First-principles data

Compound & Symmetry & Case & Theory & Calculated band-gap energy [eV] & experimental value \\
\hline
AlAs & No. 205 & - & HSE06@PBE & 0.99 & AlAs (F-43m): band gap = 2.16 eV \\
Li4ClF3 & No. 221 & - & PBEsol & 7.27 & - \\
NaInTe2(101) surface & No. 140 & slab thickness = 10.8 Å & PBE0@PBE & 2.24 & - \\
Rb4CaCd3Cl12 & Im-3m & - & HSE06@PBE & 4.19 & - \\
wurtzite AlN(10-10) surface & - & slab thickness = 8.1 Å & PBE0@PBE & 4.55 & bulk AlN (wurtzite, P63mc): band gap = 6.2 eV (300 K, direct) \\
CdHgS2 & R3m & - & HSE06 & 1.06 & - \\
theta-Al2O3(100) surface & - & slab thickness = 11.6 Å & PBE0@PBE & 6.82 & bulk Al2O3 (θ, C2/m): band gap = 7.4 eV \\
K & - & (0001) film, about 8 Å thick, with Na for the outermost K & PBE+SOC & 0.00 & - \\
BiSbSeTe2 & No. 160 & 2D sheet, 3-layer slab & PBE+D3(BJ) & 0.29 & - \\
PbHgTe2 & No. 160 & - & SCAN & 0.49 & - \\
Y2ScAlO6 & P-6m2 & (11-20) surface, 7.0 Å film & WC & 3.25 & - \\
Ga2AlAs3 & No. 44 & - & PBE+D3(BJ) & 0.84 & - \\